GW (G0W0 from PBE) predicts that cubic perovskite YAlO3 (Pm-3m) has a calculated band gap of 4.5 eV.
DFT-HSE06 predicts that Sn3SeTe2 (C2/m) (-0.8% uniaxial strain along [010]) has a calculated band gap of 0.0 eV.
HSEsol gives Na2MnO3 (C2/m) (remark: not the ground state) a calculated band gap of 3.3 eV.
DFT-PBEsol gives an ultrathin sheet of NbCoTe2 (-2% biaxial strain in its plane) a calculated band gap of 0.0 eV.
HSE06@PBE predicts that θ-Al2O3 (C2/m) has a calculated band gap of 6.3 eV. Experiment gives Al2O3 (C2/m) a band gap of 7.4 eV (θ).
DFT-HSE06 predicts that YPaO4 (I41/amd) (+4.5% biaxial strain in the (001) plane, other dimensions held) has a calculated band gap of 4.0 eV.
DFT-r2SCAN predicts that Mn3Ni3Sn2 (Pm) (-2.4% uniaxial strain along [100]) has a calculated band gap of 0.0 eV.
GFN1-xTB (tight binding) predicts that an ultrathin sheet of C (+0.5% uniaxial strain in its plane, at right angles to a shortest lattice vector) has a calculated band gap of 0.0 eV.
GW (G0W0 from PBE) gives ScTaO4 (P21) (+4.5% biaxial strain in the (100) plane) a calculated band gap of 4.3 eV.
DFT (LDA) predicts that MgCuO2 (P3m1) has a calculated band gap of 0.0 eV.
PBE+D3(BJ) gives In4NPAs2 (Pm) (Pm order with 46% unlike pairs) a calculated band gap of 0.0 eV.
DFT-PBEsol predicts that R8 Ge (R-3) (-0.75% biaxial strain in the (11-20) plane) has a calculated band gap of 0.0 eV.
SCAN gives CdZnS2 (P3m1) (+2% biaxial strain in the (10-10) plane) a calculated band gap of 1.6 eV.
mBJ predicts that ScGaAl2N4 (Pm) has a calculated band gap of 4.4 eV.
HSEsol predicts that LaScO3 (P3m1) has a calculated band gap of 5.0 eV. Measurements on LaScO3 (Pnma) find a band gap of 6.0 eV (onset of optical conductivity).
DFT-PBEsol predicts that inverse trirutile Cr2WO6 (P42/mnm) (spins alternating (100) planes) has a calculated band gap of 0.0 eV.